DFT results

Compound & Symmetry & Case & experiment & Theory & Remark & Result \\
\hline
LaLuV2O8 & I-4m2 & -0.8% biaxial strain in the (100) plane & - & r2SCAN & - & lattice parameter c 6.338 Å; D$_{calc}$ 5.438 g/cc; mean nearest-neighbour (NN) spacing 1.816 Å; d$_{min}$(La–first shell) 2.370 Å; longest La bond length in the first coordination shell 2.532 Å; out-of-plane strain normal to (100) 0.451 % \\
Cs$_3$MoO$_3$H$_3$ & R3 & ε_[1-100] = +1%, uniaxial & - & HSE06 & - & lattice parameter c 16.19 Å; D$_{calc}$ 4.354 g/cc; mean nearest-neighbour (NN) spacing 2.164 Å; d$_{min}$(Cs–first shell) 2.914 Å; longest Cs bond length in the first coordination shell 3.248 Å; mean strain normal to the load axis -0.315 % \\
Sr$_4$WSnO$_8$ & P4/mmm & ε_[100] = +1.5%, uniaxial & - & r2SCAN & - & lattice parameter c 12.76 Å; D$_{calc}$ 6.330 g/cc; mean nearest-neighbour (NN) spacing 2.142 Å; d$_{min}$(W–first shell) 1.987 Å; longest W bond length in the first coordination shell 2.084 Å; mean strain normal to the load axis -0.310 % \\
KLaSn2O6 & P4/mmm & +2.4% uniaxial strain along [100] & - & r2SCAN & - & lattice parameter c 8.121 Å; D$_{calc}$ 6.239 g/cc; mean nearest-neighbour (NN) spacing 2.191 Å; d$_{min}$(O–first shell) 2.001 Å; longest O bond length in the first coordination shell 2.095 Å; mean strain normal to the load axis -0.503 % \\
Ti$_4$Ru$_5$Al & P4/mmm & ε_[100] = +1.2%, uniaxial & - & r2SCAN & - & lattice parameter c 15.17 Å; D$_{calc}$ 8.384 g/cc; mean nearest-neighbour (NN) spacing 2.629 Å; d$_{min}$(Ru–first shell) 2.607 Å; longest Ru bond length in the first coordination shell 2.701 Å; mean strain normal to the load axis -0.250 % \\
Sc$_4$PdCu$_2$Ga & R-3m & -1% isotropic strain within the (11-20) plane & - & r2SCAN & - & lattice parameter c 22.57 Å; D$_{calc}$ 5.724 g/cc; mean nearest-neighbour (NN) spacing 2.797 Å; d$_{min}$(Cu–first shell) 2.790 Å; longest Cu bond length in the first coordination shell 3.313 Å; out-of-plane strain normal to (11-20) 0.812 % \\
K$_6$Fe$_2$O$_5$ & Cm & ε_[001] = +0.8%, uniaxial & - & HSE06 & - & lattice parameter c 6.753 Å; D$_{calc}$ 2.665 g/cc \\
TiMoRu$_2$ & P4/mmm & -0.8% isotropic strain within the (100) plane & - & r2SCAN & - & lattice parameter c 6.495 Å; D$_{calc}$ 9.963 g/cc; mean nearest-neighbour (NN) spacing 2.628 Å; d$_{min}$(Ti–first shell) 2.594 Å; longest Ti bond length in the first coordination shell 2.594 Å; out-of-plane strain normal to (100) 0.666 % \\
BaSr2Ti3O9 & P4/mmm & +0.5% biaxial strain in the (100) plane & - & r2SCAN & - & lattice parameter c 11.88 Å; D$_{calc}$ 5.387 g/cc; mean nearest-neighbour (NN) spacing 2.128 Å; d$_{min}$(Sr–first shell) 2.752 Å; longest Sr bond length in the first coordination shell 2.790 Å; out-of-plane strain normal to (100) -0.322 % \\
Mg$_4$LaAl$_3$ & P4/mmm & -3% isotropic strain within the (100) plane & - & r2SCAN & - & lattice parameter c 8.850 Å; D$_{calc}$ 2.844 g/cc; mean nearest-neighbour (NN) spacing 2.772 Å; d$_{min}$(Al–first shell) 2.446 Å; longest Al bond length in the first coordination shell 2.803 Å; out-of-plane strain normal to (100) 1.980 % \\
CaPd$_2$SiP & I4mm & ε_[100] = +0.5%, uniaxial & - & r2SCAN & - & lattice parameter c 9.886 Å; D$_{calc}$ 6.093 g/cc; mean nearest-neighbour (NN) spacing 2.494 Å; d$_{min}$(Si–first shell) 2.235 Å; longest Si bond length in the first coordination shell 2.447 Å; mean strain normal to the load axis -0.137 % \\
SnS2 & R-3m & - & - & r2SCAN+rVV10 & doubtful & lattice parameter c 20.06 Å \\
Cu$_3$TaS$_3$Te & R3m & ε_[1-100] = +2%, uniaxial & - & HSE06 & - & lattice parameter c 9.382 Å; D$_{calc}$ 5.359 g/cc; mean nearest-neighbour (NN) spacing 2.354 Å; d$_{min}$(Te–first shell) 2.631 Å; mean strain normal to the load axis -0.433 % \\
WSiC$_2$ & R3m & ε_[1-100] = -0.8%, uniaxial & - & r2SCAN & - & lattice parameter c 16.80 Å; D$_{calc}$ 8.452 g/cc; mean nearest-neighbour (NN) spacing 1.926 Å; d$_{min}$(Si–first shell) 1.862 Å; longest Si bond length in the first coordination shell 1.957 Å; mean strain normal to the load axis 0.187 % \\
Ca$_2$B$_2$SiO$_7$ & P-42$_1$m & ε_[100] = -2%, uniaxial & unstrained Ca2B2SiO7 (P-421m): a = 7.125, c = 4.818 Å (diffraction) & r2SCAN & - & lattice parameter c 4.840 Å; D$_{calc}$ 3.327 g/cc; mean nearest-neighbour (NN) spacing 1.632 Å; d$_{min}$(B–first shell) 1.387 Å; longest B bond length in the first coordination shell 1.587 Å; mean strain normal to the load axis 0.517 % \\
Fe5PtPd3Ni & P4mm & -0.5% biaxial strain in the (100) plane & - & PBEsol & - & lattice parameter c 18.16 Å; D$_{calc}$ 11.16 g/cc; mean nearest-neighbour (NN) spacing 2.585 Å; d$_{min}$(Pd–first shell) 2.631 Å; longest Pd bond length in the first coordination shell 2.653 Å; out-of-plane strain normal to (100) 0.307 % \\
C$_2$H$_6$O$_6$ & P2$_1$/c & at a pressure of 1.5 GPa & C2H6O6 (P21/c): a = 6.121, c = 11.89 Å (298 K, powder X-ray diffraction, on the paper's own axes) & HSE06+D3 & - & lattice parameter c 11.51 Å; D$_{calc}$ 1.930 g/cc; mean nearest-neighbour (NN) spacing 1.118 Å; d$_{min}$(O–first shell) 1.003 Å; longest O bond length in the first coordination shell 1.367 Å \\
Ba$_2$Ni$_2$Al & Immm & - & - & r2SCAN & doubtful & lattice parameter c 9.894 Å \\
Li2RaGeSe4 & I-42m & -0.8% uniaxial strain along [100] & - & HSE06 & - & lattice parameter c 8.676 Å; D$_{calc}$ 4.888 g/cc; mean nearest-neighbour (NN) spacing 2.554 Å; d$_{min}$(Ra–first shell) 3.357 Å; longest Ra bond length in the first coordination shell 3.510 Å; mean strain normal to the load axis 0.272 % \\
Co$_3$CuAl$_4$ & P4/mmm & ε_[100] = +1.2%, uniaxial & - & r2SCAN & - & lattice parameter c 11.63 Å; D$_{calc}$ 6.186 g/cc; mean nearest-neighbour (NN) spacing 2.462 Å; d$_{min}$(Cu–first shell) 2.553 Å; longest Cu bond length in the first coordination shell 2.980 Å; mean strain normal to the load axis -0.353 % \\
kesterite Cu2ZnSnSe4 & I-4 & -2% uniaxial strain along [100] & Cu2ZnSnSe4 (tetragonal, I-4): a = 5.695, c = 11.348 Å (single crystal, grown by chemical transport), density 5.657 g/cm³ (single crystal, grown by chemical transport, X-ray density) & r2SCAN & - & lattice parameter c 11.47 Å; D$_{calc}$ 5.657 g/cc; mean nearest-neighbour (NN) spacing 2.437 Å; d$_{min}$(Zn–first shell) 2.460 Å; longest Zn bond length in the first coordination shell 2.460 Å; mean strain normal to the load axis 0.777 % \\
NiPbH$_6$ & R-3m & +2.4% isotropic strain within the (10-10) plane & - & HSE06 & - & lattice parameter c 12.11 Å; D$_{calc}$ 5.999 g/cc; mean nearest-neighbour (NN) spacing 1.627 Å; d$_{min}$(Ni–first shell) 1.490 Å; longest Ni bond length in the first coordination shell 1.491 Å; out-of-plane strain normal to (10-10) -1.653 % \\
beta-cristobalite SiO$_2$ & I-42d & +1.2% isotropic strain within the (100) plane & unstrained SiO2 (phase not stated): density 2.65 g/cm³ (crystalline); unstrained SiO2 (β-cristobalite, I-42d): a = 5.07, c = 7.17 Å & HSE06 & - & lattice parameter c 7.424 Å; D$_{calc}$ 2.088 g/cc; mean nearest-neighbour (NN) spacing 1.609 Å; d$_{min}$(O–first shell) 1.609 Å; longest O bond length in the first coordination shell 1.611 Å; out-of-plane strain normal to (100) 0.365 % \\
SrIr$_2$Si$_2$ & I4/mmm & ε_[100] = -1.5%, uniaxial & - & r2SCAN & - & lattice parameter c 10.52 Å; D$_{calc}$ 9.856 g/cc; mean nearest-neighbour (NN) spacing 2.551 Å; d$_{min}$(Ir–first shell) 2.381 Å; longest Ir bond length in the first coordination shell 2.407 Å; mean strain normal to the load axis 0.472 % \\